cubic Laves phase HfCr2: calculated and measured properties

Lattice constant a
- measured: 7.15 Å (MgCu2 type, marked 1200 in table)
- measured: 7.14 Å
- calculated, DFT-PBE: 7.092 Å
- calculated, DFT (r2SCAN): 7.054 Å